DFT results

AgMo (P4/nmm) by DFT (PBEsol) -> density of electronic states g(E) within roughly 0.2 eV on either side of the Fermi level 0.756 states/eV per atom, average v_F 4.040 10⁵ m/s, direction-averaged Drude plasma frequency 5.347 eV, unscreened plasma energy in the basal plane 5.439 eV, unscreened plasma frequency along c 5.158 eV, orientation-averaged ρλ product 9.291 10⁻¹⁶ Ω m²
wurtzite CdSe by DFT (PBEsol) -> V/N 28 Å3/atom; vs observed: volume 28.05 Å³/atom (diffraction)
MgZnO2 (P-6m2), biaxial ε_∥ = -1%, (0001) plane by GW (G₀W₀@PBE) -> computed lowest direct bandgap 3.817 eV; vs observed: MgZnO2 (alloy, P63mc): band gap 4.5 eV (film)
NbMoN (P3m1) by DFT (PBEsol) -> Debye temperature from elastic wave velocities 475.1 K
Si2GeSn (Fmm2), [010] axis strained uniaxially by -1% by DFT (PBE) -> computed E_gap 0.0 eV
body-centered cubic Mo by LAK -> density of electronic states g(E) within roughly 0.4 eV on either side of the Fermi level 0.555 states/eV per atom
YNi2Si2 (I4/mmm) by DFT (PBEsol) -> ρ 5.989 g/cm3, mean distance to the closest neighbouring atom 2.428 angstrom, unit-cell edge length a 3.926 angstrom, cell parameter along the c axis 9.442 angstrom, mean Y-site bond distance (CN = 18) 3.100 angstrom; vs observed: a = 3.963, c = 9.544 Å (powder X-ray diffraction)
HfZr3Al2C2 (P3m1) by DFT (PBEsol) -> formation energy from the elements -0.7 eV atom⁻¹
CaZn3O4 (P-43m) by SevenNet-l3i5 (machine-learned potential) -> longitudinal acoustic velocity (polycrystalline average) 5.643 km/s, S-wave velocity of the polycrystalline material 2.451 km/s, Debye temperature from elastic wave velocities 345.3 K
vacancy-ordered double perovskite Cs2TiCl6, biaxial ε_∥ = -0.8%, (001) plane by DFT (PBEsol) -> V/N 29 Å3/atom; vs observed: unstrained Cs2TiCl6 (Fm-3m): volume 29.64 Å³/atom (diffraction)
InAl3As4 (R3m) by DFT (LDA) -> V/N 24 Å3/atom
zinc-blende GaAs (F-43m), at 3 GPa by DFT (PBEsol) (remark: without LO-TO splitting) -> maximum zone-center phonon frequency (no LO-TO splitting) 281 cm⁻¹; vs observed: GaAs (F-43m) at ambient pressure: highest zone-centre phonon 269.1 cm⁻¹ (polycrystal, 295 K, micro-Raman)
C54 TiSi2 (Fddd), biaxial ε_∥ = +2%, (001) plane by DFT (PBEsol) -> V/N 14 Å3/atom; vs observed: unstrained TiSi2 (Fddd): volume 14.14 Å³/atom (diffraction)
ScAlN2 (R-3m), biaxial ε_∥ = +0.8%, (0001) plane by PET-OMAD-S+D3(BJ) (machine-learned potential) -> mean κ_lat (T = 300 K) 25.71 W/(m·K), κ_ph(300 K) perpendicular to the c axis 25.92 W/(m·K), lattice contribution to the c-axis thermal conductivity at 300 K 25.28 W/(m·K), average lattice thermal conductivity of the isotopically pure crystal at 300 K 25.71 W/(m·K)
CaMg3S4 (Pm-3m) by DFT (PBEsol) -> mean κ_lat (T = 300 K) 8.004 W/(m·K), average lattice thermal conductivity of the isotopically pure crystal at 300 K 8.139 W/(m·K)
ZnTe (F-43m), at 3 gigapascals by MS2 -> V/N 26 Å3/atom; vs observed: ZnTe (F-43m) at ambient pressure: volume 28.22 Å³/atom (diffraction)
LiRhO2 (R-3m) by DFT (PBEsol) -> effective mass of electrons 0.64 m₀
InAl2NAs2 (I-4m2), biaxial ε_∥ = +2%, (001) plane by PET-OMat-S (machine-learned potential) -> E_strained − E_unstrained 4.938 meV/atom, ⟨σ_∥⟩ (tension positive) 2.012 GPa
zircon-type LuVO4 (I41/amd) by DFT (LDA) -> formation energy from the elements -3.3 eV atom⁻¹
WGeSi (I4mm) by DFT (PBEsol) -> single-crystal elastic constant C13 101.1 GPa, single-crystal elastic constant C33 454.7 GPa, single-crystal elastic constant C44 177.2 GPa, direction-averaged Drude plasma frequency 2.799 eV, unscreened plasma energy in the basal plane 2.619 eV, unscreened plasma frequency along c 3.126 eV
antifluorite Mg2Ge (Fm-3m), at 4.5 gigapascals by DFT (PBEsol) (remark: without LO-TO splitting) -> maximum zone-center phonon frequency (no LO-TO splitting) 279 cm⁻¹
cubic perovskite CsCdF3 (Pm-3m), +2% biaxial strain in the (001) plane, other dimensions held by DFT (r2SCAN) -> E_strained − E_unstrained 5.453 meV/atom, ⟨σ_∥⟩ (tension positive) 2.819 GPa
Al (Fm-3m) by DFT (PBEsol) -> incompressibility 82 GPa; vs observed: bulk modulus 76 GPa (fcc)
rock-salt NaF (Fm-3m), -3% [110] uniaxial strain, lateral dimensions fixed by r²SCAN+D4 -> effective mass of electrons 0.57 m₀